First-principles data

Calculations on InGaAl2O6 (Cm, monoclinic) with MACE-MPA-0 (machine-learned potential) yield a shear modulus (Hill average) of 65.27 GPa, a Young's modulus (Hill average) of 171.3 GPa, a Poisson's ratio (Hill average) of 0.312, a longitudinal speed of sound in a polycrystal of 6.926 km/s, a transverse speed of sound in a polycrystal of 3.621 km/s and an elastic Debye temperature of 539.7 K. Calculations on an ultrathin sheet of CuSnO2 (P4mm, tetragonal) (2-layer stack) with DFT-LDA yield a cleavage energy of 0.24 J/m2. With DFT-LDA, we obtain for a Vac_Li^{0} center (next to 8 Li) in Li3Ag (Fm-3m, cubic) (cell size N_atoms = 32) a density of states within about 0.4 eV of the Fermi level of 0.361 states/eV per atom. With PET-OMat-S+D3(BJ) (machine-learned potential), we obtain for Cl substituting for S in cinnabar (HgS) (P3221) (1 in 12) a substitution energy of -0.39 eV. Calculations on α-ThSi2-type lanthanum disilicide (I41/amd, tetragonal) with GGA-PBE yield a volume of 21.7 Å³/atom. Calculations on the hafnium germanate (100) surface (Cmmm, orthorhombic) (t_film = 9.8 Å) with GGA-PBE yield an ionization energy of 7.67 eV. With r²SCAN, we obtain for the (11-20) surface of NiCuAl3 (P-3m1) (4.1 Å film) a mean distance to the nearest neighbour of 2.424 Å, a distance between the film's outermost nuclei of 2.209 Å and a shortest distance between two atoms of 2.394 Å. Calculations on ordered Hf0.5Zr0.5O2 (I41/a, tetragonal) with SevenNet-l3i5+D3(BJ) (machine-learned potential) yield a volume of 11.3 Å³/atom. With GGA-PBE, we obtain for ZrTi3S2O6 (C2/m, monoclinic) a volume of 13.1 Å³/atom. With PW91, we obtain for ordered AlP0.25As0.75 (Amm2, orthorhombic) a volume of 22.8 Å³/atom. Calculations on the (11-20) surface of CaHfNP (R3m) (5.3 Å film) with GGA-PBE yield a surface energy of 1.06 J/m2. With GGA-PBE, we obtain for ordered Ga0.75Al0.25P (Amm2, orthorhombic) a lattice constant a of 3.895 Å, a lattice constant b of 7.789 Å, a lattice constant c of 11.01 Å, a density of 3.580 g/cm³, a mean distance to the nearest neighbour of 2.383 Å and a mean distance from Ga to its 4 nearest neighbours of 2.386 Å. Calculations on CaZrCo4Si4 (C2/m) with PW91 (remark: doubtful: it includes the strain energy of another functional's geometry) yield a formation energy of -0.66 eV/atom. Calculations on the β-NaFeO2-type magnesium silicon nitride (010) surface (t_film = 12.9 Å) with GGA-PBEsol yield a surface energy of 2.13 J/m2. Calculations on the ordered HgSe0.5Te0.5 (11-20) surface (P3m1, trigonal) (t_film = 8.9 Å) with DFT-LDA yield an ionization energy of 5.36 eV. Calculations on the NiAs-type magnesium telluride (10-10) surface (t_film = 14.7 Å) with HSEsol yield a computed band gap of 1.90 eV. In experiments on bulk MgTe (F-43m), the band gap is 3.6 eV. Calculations on the epsilon-cobalt monosilicide (001) surface (t_film = 6.6 Å) with rSCAN (remark: doubtful: it includes the strain energy of another functional's geometry) yield a surface energy of 2.05 J/m2. With MACE-MPA-0 (machine-learned potential), we obtain for Cr2CN (P-3m1, trigonal) a formation energy of -0.26 eV/atom. Calculations on a Vac_Ga^{0} center in LiAg2Ga (Fm-3m, cubic) (32-atom supercell, referenced to the pure elements) with PET-MAD-S 1.6 (machine-learned potential) yield a formation energy of 1.28 eV. Calculations on lithium hydrosulfide (Pmc21, orthorhombic) with LAK yield a computed widest gap near the Fermi level of 4.133 eV and a computed gap between filled and empty levels of 4.133 eV. Calculations on ZnSiBi2 (I-42d, tetragonal) with SevenNet-0 (machine-learned potential) yield a volume of 31.5 Å³/atom. With r²SCAN, we obtain for a Cd_Ag center in Ag2Ta2S3Te3 (Amm2, orthorhombic) (substituted fraction x = 1/6) a density of states within about 0.4 eV of the Fermi level of 0.168 states/eV per atom. Calculations on an ultrathin sheet of ordered TiS1.5Se0.5 (Cm, monoclinic) (2-layer stack) with PBE+D3(BJ) yield a mean distance to the nearest neighbour of 2.425 Å, a height between the outermost atoms of 9.129 Å and a mean spacing of the layers of 5.958 Å. With SevenNet-l3i5 (machine-learned potential), we obtain for Sr2HfSnO6 (I4/m, tetragonal) a volume of 13.8 Å³/atom.